First-principles data

With PBEsol, we obtain for cubic Ta<sub>2</sub>Co (Fm-3m) (keeping the CoCu<sub>2</sub> lattice) a density of states N(E) averaged over approximately E<sub>F</sub> ± 0.2 eV of 1.197 states/eV per atom, a mean carrier speed at the Fermi energy of 3.890 10⁵ m/s and a largest on-site spin moment of 0.000 Bohr magnetons.
With PBE, we obtain for a two-dimensional structure of SnS<sub>2</sub> (remark: without LO-TO splitting) a highest-frequency Γ mode without LO–TO splitting of 345 1/cm.
Calculations on orthorhombic GeSi<sub>2</sub>O<sub>6</sub> (C222) ([001] axis strained by +2%, remaining dimensions unchanged) with PET-OMat-S (machine-learned potential) yield a strain energy of 3.080 meV atom⁻¹ and a uniaxial stress (tension positive) of 3.291 GPa.
Experiment gives CsGeI3 (R3m) a band gap of 1.63 eV. With PBE+D3, we obtain for cubic perovskite CsGeI<sub>3</sub> a calculated minimum direct band gap of 0.583 eV.
Calculations on orthorhombic CuNiRu (Fmm2) (at 15 GPa) with PBE yield a lattice parameter along the a axis of 2.698 angstrom, a cell parameter along the b axis of 4.191 angstrom, a unit-cell parameter c of 12.51 angstrom, a mass density of 10.48 g/cm^3, a ⟨d<sub>NN</sub>⟩ of 2.427 angstrom and a distance from ruthenium to the closest atom in its first coordination shell of 2.480 angstrom.
With PBEsol, we obtain for GaAlN2 (P3m1) a bulk modulus B<sub>0</sub> of 196 GPa.
Calculations on hexagonal LiNaTe<sub>2</sub> (P6<sub>3</sub>/mmc) ((0001) plane strained biaxially by +1.5%) with PBEsol (remark: doubtful: the gap is so narrow that the bands may be crossed or inverted) yield a calculated band gap of 0.0 eV.
Calculations on monoclinic InKH<sub>2</sub>O<sub>2</sub> (Pm) with PBEsol yield an E<sub>f</sub> of -1.1 eV per atom.
Measurements on SrSnO3 (Pnma) find a volume of 13.13 Å³/atom (diffraction). Calculations on cubic SrSnO3 (Pm-3m) with LAK yield a V/N of 14 Å^3/atom.
With PBE, we obtain for η-Ni<sub>6</sub>Mo<sub>6</sub>C an E<sub>f</sub> of -0.1 eV per atom.
Calculations on MnVAs2Br2 (Pm) with MS2 yield a largest on-site spin moment of 3.243 Bohr magnetons.
With r2SCAN, we obtain for trigonal VTiHfN<sub>3</sub> (P-3m1) an E<sub>f</sub> of -1.7 eV per atom.